| formula | space group | case | theory | remark | calculated energy gap [eV] | observed |
|---|---|---|---|---|---|---|
| WMoS2TeSe | P3m1 | 2 + 2 superlattice | PBE+D3(BJ) | - | 0.23 | - |
| ordered ZnS0.5Te0.25Se0.25 | P-4m2, No. 115 | 1/1 SL | HSE06@PBE | - | 1.84 | - |
| ordered Cd0.5Hg0.5O | P3m1, No. 156 | - | PBEsol0 | - | 0.60 | - |
| BiSbSeTe2 | - | sheet, two layers, parallel, Te over Sb | HSE03 | - | 0.78 | - |
| SnGeSeS | Pm | 2 + 2 superlattice | DFT (PBE) | - | 0.25 | - |
| ordered ThSi0.5Ge0.5Te | P4/mmm, No. 123 | 1/1 SL | hybrid DFT (HSE06) | - | 0.00 | - |
| Pb2HfTiN4 | Pmc21 | 2 + 2 superlattice | PBEsol0 | - | 3.34 | - |
| ordered MgS0.5Se0.25Te0.25 | Pm, No. 6 | - | SCAN | - | 2.52 | - |
| MoS2 (molybdenum disulphide) | - | freestanding sheet | non-SCC DFTB+LJ (tight binding) | - | 2.14 | - |
| LaNi2Ge2 | I4/mmm, No. 139 | - | DFT-LDA | - | 0.00 | band gap = 0 eV (a metal, no gap) |
| Ca4AsPO | I4mm | 1 + 1 superlattice | PBE0@PBE | - | 2.83 | - |
| CsAuO | Cmcm, No. 63 | - | r²SCAN+D3(BJ) | - | 1.81 | - |
| calcite-type aluminum orthoborate | - | - | HSE06@PBE | - | 7.98 | - |
| cubic lanthanum gallate | - | - | HSE06@PBE | - | 5.05 | LaGaO3 (orthorhombic perovskite, Pnma): band gap = 4.4 eV |
| FeRuSiP | Pm, No. 6 | 2/2 SL | DFT (PBEsol) | - | 0.00 | - |
| Tl2O (thallous oxide) | - | freestanding sheet, double layer, interlayer rotation 180°, Tl–Tl eclipsed across the interface | HSE06@PBE | - | 1.11 | - |
| MnCoPt2Pd2Ni2 | Pmmm, No. 47 | 1/1 SL | vdW-DF2 | - | 0.00 | - |
| cristobalite-like GeSe2 | I-42d | - | PBE0 | - | 2.92 | GeSe2 (amorphous): optical gap = 2.25 eV |
| VTe2 (vanadium ditelluride) | - | freestanding sheet | hybrid DFT (HSE06) | - | 0.64 | - |
| BiSbTe3 | - | freestanding sheet, two monolayers stacked with a 180° twist, tellurium above deeper-lying tellurium | hybrid DFT (HSE06) | - | 0.78 | - |
| CdF2 (cadmium(II) fluoride) | - | freestanding sheet, bilayer, one layer rotated by 180°, F directly above Cd | HSEsol | - | 5.22 | - |
| BaTiO3 | Amm2 | - | HSE03 | - | 3.23 | BaTiO3 (tetragonal, P4mm): band gap = 3.3 eV |
| ZrTiSiGe | Pm | - | DFT (PBEsol) | - | 0.00 | - |
| ZrCl | - | sheet, two layers, parallel, Cl over Cl | PBE+D2 | - | 0.00 | - |
| Sc2AlGaN4 | P3m1 | 1 + 1 superlattice | B3PW91 | - | 4.17 | - |
| ordered Zr0.5Ti0.5SiN2O | P1, No. 1 | 2/2 SL | DFT (PBEsol) | - | 2.58 | - |
| ordered HgTe0.5Se0.5 | P3m1, No. 156 | 1/1 SL | PBE0 | doubtful: the k-mesh, or the interpolation on it, may be too coarse | 0.65 | - |
| ordered Cd0.25Mg0.25Zn0.5Se0.5S0.5 | Cmm2, No. 35 | 1/1 SL | DFT (PBE) | - | 1.43 | - |
| KLaRu2O6 | P4/mmm, No. 123 | - | hybrid DFT (HSE06) | - | 0.00 | - |
| ordered In0.25Ga0.25Al0.5N | P3m1, No. 156 | 3/3 SL | DFT (PBEsol) | - | 0.46 | - |
| ordered In0.75Ga0.25Te0.5Se0.25S0.25 | P3m1, No. 156 | 3/3 SL | HSE06@PBE | doubtful: a single step from semilocal orbitals may not be sound here | 0.46 | - |
| PbCl2 | - | sheet, two layers, turned 180°, Cl over Cl | rev-vdW-DF2 | - | 2.97 | - |